Simulation summary

According to HSEsol+SOC, rhombohedral Cd<sub>2</sub>HgMg<sub>2</sub>Te<sub>5</sub> in R3m, no. 160 (-1.2% biaxial strain in the (0001) plane) has a volume of 33.1 Å³ per atom. According to DFT-LDA, orthorhombic Ba<sub>3</sub>La in Cmmm, no. 65 has a volume of 46.2 Å³ per atom. At the r2SCAN meta-GGA level, orthorhombic PdSn<sub>2</sub> in Pnnm, no. 58 shows a volume of 22.6 Å³ per atom. Experiment gives PdSn2 (I41/acd) a volume of 21.37 Å³/atom (diffraction). At the PET-OMAD-S (machine-learned potential) level, rhombohedral AuGaZn<sub>2</sub> in R3m, no. 160 shows a volume of 17.1 Å³ per atom. According to r2SCAN+SOC, monoclinic AcNa<sub>2</sub>S<sub>4</sub>Y in P2/m, no. 10 (at 6 GPa) has a volume of 22.4 Å³ per atom. According to GGA-PBEsol, orthorhombic CeGa<sub>6</sub>Ir<sub>2</sub>La in Amm2, no. 38 (+1% biaxial strain in the (001) plane) has a volume of 19.2 Å³ per atom. According to PET-OMat-S (machine-learned potential), tetragonal CoCu<sub>5</sub> in P4/mmm, no. 123 has a volume of 11.6 Å³ per atom. According to GGA-PBEsol, cubic metallic silver in Fm-3m, no. 225 has a volume of 16.7 Å³ per atom. Measurements on Ag (Fm-3m) find a volume of 17.06 Å³/atom (diffraction).